compound	space group	case	functional	remark	result	observed
ZrVC	P21/m	-	r2SCAN+SOC	-	density of states within about 0.2 eV of the Fermi level 0.787 states/eV per atom	-
La2Ni2Sn	Immm	on the lattice of La2Pd2Sn	HSE	-	density of states within about 0.2 eV of the Fermi level 0.272 states/eV per atom	-
NiGaO3	P63/mmc	+0.5% biaxial strain in the (11-20) plane	r²SCAN	-	density of states within about 0.2 eV of the Fermi level 0.233 states/eV per atom; spin polarisation near the Fermi level 100 %; largest spin moment on one atom 1.008 μB; energy relative to the unstrained cell -0.435 meV/atom; mean in-plane stress, positive in tension -1.979 GPa	-
TiAu4Al3	P4/mmm	-	HSEsol	-	density of states within about 0.2 eV of the Fermi level 0.228 states/eV per atom	-
Cr2MoVN4	P3m1	+0.8% isotropic strain within the (0001) plane	r2SCAN+rVV10	-	density of states within about 0.2 eV of the Fermi level 0.517 states/eV per atom; energy relative to the unstrained cell 2.467 meV/atom; mean in-plane stress, positive in tension 5.682 GPa	-
GeTe3	P4/mmm	-	SCAN	doubtful: the k-mesh, or the interpolation on it, may be too coarse	density of states within about 0.2 eV of the Fermi level 0.370 states/eV per atom; mean Fermi velocity 12.04 10⁵ m/s	-
FeNiCu2	I-4m2	-	LAK	-	density of states within about 0.2 eV of the Fermi level 0.523 states/eV per atom; mean Fermi velocity 3.926 10⁵ m/s; spin polarisation near the Fermi level -50.09 %; largest spin moment on one atom 3.269 μB	-
Sr2PtPd3	R-3m	-	LDA (VWN)	-	density of states within about 0.2 eV of the Fermi level 0.561 states/eV per atom	-
MnFePtGa	F-43m	-	r²SCAN	-	density of states within about 0.2 eV of the Fermi level 1.246 states/eV per atom; mean Fermi velocity 2.309 10⁵ m/s; spin polarisation near the Fermi level -70.27 %; largest spin moment on one atom 3.562 μB	-
PtRhSi	F-43m	-	PBEsol+SOC	-	density of states within about 0.2 eV of the Fermi level 0.336 states/eV per atom	-
SnN	P-62m	-	optB88-vdW	-	density of states within about 0.2 eV of the Fermi level 0.147 states/eV per atom	-
B19 TiPt	Pmma	-	r2SCAN+D3(BJ)-ATM+SOC	-	density of states within about 0.2 eV of the Fermi level 0.835 states/eV per atom; mean Fermi velocity 3.545 10⁵ m/s	-
Sn3Si6C	Imm2	+1% isotropic strain within the (001) plane	HSE	-	density of states within about 0.2 eV of the Fermi level 0.091 states/eV per atom; energy relative to the unstrained cell 1.866 meV/atom; mean in-plane stress, positive in tension 1.428 GPa	-
HfAl5	Cmmm	-	r²SCAN	-	density of states within about 0.2 eV of the Fermi level 0.521 states/eV per atom	-
Hf2MnRh	P4/mmm	-	WC	-	density of states within about 0.2 eV of the Fermi level 0.316 states/eV per atom; mean Fermi velocity 3.788 10⁵ m/s	-
rutile-type RuO2	-	+3% isotropic strain within the (110) plane	GGA-PBEsol	-	density of states within about 0.2 eV of the Fermi level 0.625 states/eV per atom; energy relative to the unstrained cell 37.22 meV/atom; mean in-plane stress, positive in tension 18.14 GPa	-
LaYGaZn	F-43m	-	r²SCAN	-	density of states within about 0.2 eV of the Fermi level 0.757 states/eV per atom; mean Fermi velocity 3.317 10⁵ m/s; Drude plasma energy (mean over directions) 3.484 eV; resistivity times mean free path, ρλ (mean over directions) 18.44 10⁻¹⁶ Ω m²	-
L12 Pt3Ag	-	-	optB88-vdW	doubtful	density of states within about 0.2 eV of the Fermi level 0.979 states/eV per atom	-
Ta2NbWRu2	Cmmm	uniaxial strain ∥ [001]: -3%	r2SCAN-L	-	density of states within about 0.2 eV of the Fermi level 0.685 states/eV per atom	-
Y3TaN4	Cmmm	-	OFR2	-	density of states within about 0.2 eV of the Fermi level 0.217 states/eV per atom	-
Sc3As2S	P-3m1	+3.6% biaxial strain in the (0001) plane	r²SCAN	-	density of states within about 0.2 eV of the Fermi level 0.331 states/eV per atom; energy relative to the unstrained cell 26.93 meV/atom; mean in-plane stress, positive in tension 5.847 GPa	-
L12 CrPt3	-	biaxially strained by +1.5% in the (001) plane, cell otherwise fixed	HSE	-	density of states within about 0.2 eV of the Fermi level 0.778 states/eV per atom; spin polarisation near the Fermi level 42.70 %; largest spin moment on one atom 3.540 μB; energy relative to the unstrained cell 4.598 meV/atom; mean in-plane stress, positive in tension 5.103 GPa	unstrained CrPt3 (Pm-3m): ordered moment = 2.22 μB (for Cr, 300 K, ordered alloy)
PtZnGa	P-62m	-	LAK	-	density of states within about 0.2 eV of the Fermi level 0.229 states/eV per atom	-
Zn2Si	R-3m	-	r²SCAN	-	density of states within about 0.2 eV of the Fermi level 0.293 states/eV per atom; Drude plasma energy (mean over directions) 7.802 eV; Drude plasma energy (in the basal plane) 8.765 eV; Drude plasma energy (along c) 5.381 eV; resistivity times mean free path, ρλ (mean over directions) 9.967 10⁻¹⁶ Ω m²; resistivity times mean free path, ρλ (in the basal plane) 8.184 10⁻¹⁶ Ω m²	-
Ba2Ni2In	R-3m	at 4 GPa	HSE	-	density of states within about 0.2 eV of the Fermi level 0.857 states/eV per atom	-
TaWS3Te	P3m1	-	SCAN+rVV10	-	density of states within about 0.2 eV of the Fermi level 0.430 states/eV per atom	-
L21 AuAgZn2	-	fixed ScAgZn2 cell	HSEsol+SOC	-	density of states within about 0.2 eV of the Fermi level 0.215 states/eV per atom; mean Fermi velocity 15.88 10⁵ m/s	-
Hf3TiBi2P2	P3m1	-	r²SCAN	-	density of states within about 0.2 eV of the Fermi level 0.275 states/eV per atom	-
NbCr2Si	Ama2	-	GGA-PBEsol	-	density of states within about 0.2 eV of the Fermi level 0.665 states/eV per atom; shear modulus (Hill average) 125.7 GPa; Young's modulus (Hill average) 319.3 GPa; Poisson's ratio (Hill average) 0.270; longitudinal speed of sound in a polycrystal 7.415 km/s; transverse speed of sound in a polycrystal 4.163 km/s	-
TaMo7	P4/mmm	-	HSE	-	density of states within about 0.2 eV of the Fermi level 0.449 states/eV per atom; shear modulus (Hill average) 133.9 GPa; Young's modulus (Hill average) 346.4 GPa; elastic constant C11 443.4 GPa; elastic constant C12 227.9 GPa; elastic constant C13 164.1 GPa	-
WMoO4	Cmmm	-2.25% uniaxial strain along [001]	r²SCAN	-	density of states within about 0.2 eV of the Fermi level 0.257 states/eV per atom; Drude plasma energy (mean over directions) 4.003 eV; resistivity times mean free path, ρλ (mean over directions) 17.33 10⁻¹⁶ Ω m²; uniaxial stress, positive in tension -10.36 GPa	-
L10 CoPt	-	uniaxial strain ∥ [001]: +2%	TM	-	density of states within about 0.2 eV of the Fermi level 0.831 states/eV per atom; mean Fermi velocity 4.471 10⁵ m/s; spin polarisation near the Fermi level -55.05 %; largest spin moment on one atom 1.962 μB; energy relative to the unstrained cell 3.508 meV/atom; uniaxial stress, positive in tension 4.498 GPa	CoPt (P4/mmm): ordered moment = 1.7 μB (for Co, on a powder)